Simulation summary

crystal, symmetry, system, method, remark, result, experimental value
Ti2FeSeS2, C2, -, r2SCAN, -, density of states within about 0.4 eV of the Fermi energy 0.560 states/eV per atom; maximum site-projected spin moment 2.996 μ_B, -
TiPdZn2, Fm-3m, -, PBE, -, cell volume per atom 14.8 Å³/atom, -
Cs2NaMnF6, Fm-3m, -, PBE, -, crystallographic density Dx 4.367 g/cm^3; avg. NN distance rNN 2.258 Å; length of lattice vector a 8.863 Å; average nearest-neighbor distance at the 6-coordinate Mn site 1.978 Å, "a = 8.762 Å (cubic elpasolite, high-pressure form)"
TaWRu3Co3, P4mm, +0.75% biaxial strain in the (001) plane, PBEsol, -, cell volume per atom 12.9 Å³/atom, -
RuCo2NiSi8, P2/m, biaxially strained by +0.5% in the (001) plane, PBEsol, -, length of lattice vector a 6.681 Å; b 3.820 Å; unit cell dimension c 6.623 Å; crystallographic density Dx 5.259 g/cm^3; avg. NN distance rNN 2.309 Å; shortest center-to-vertex distance in the Co coordination polyhedron 2.267 Å, -
Si2GeO6, C222, biaxially strained by -1% in the (100) plane, PBEsol, doubtful, direction-averaged hole mass mh (harmonic mean) 2.752 m0, -
Mo5B2Si, I4/mcm, under 15 GPa pressure, WC, -, calculated electronic band gap 0.00 eV, "Mo5B2Si (I4/mcm) at ambient pressure: band gap 0 eV (a metal, no gap)"
normal spinel magnesium orthotitanate, -, -, HSE06, -, calculated electronic band gap 6.33 eV, -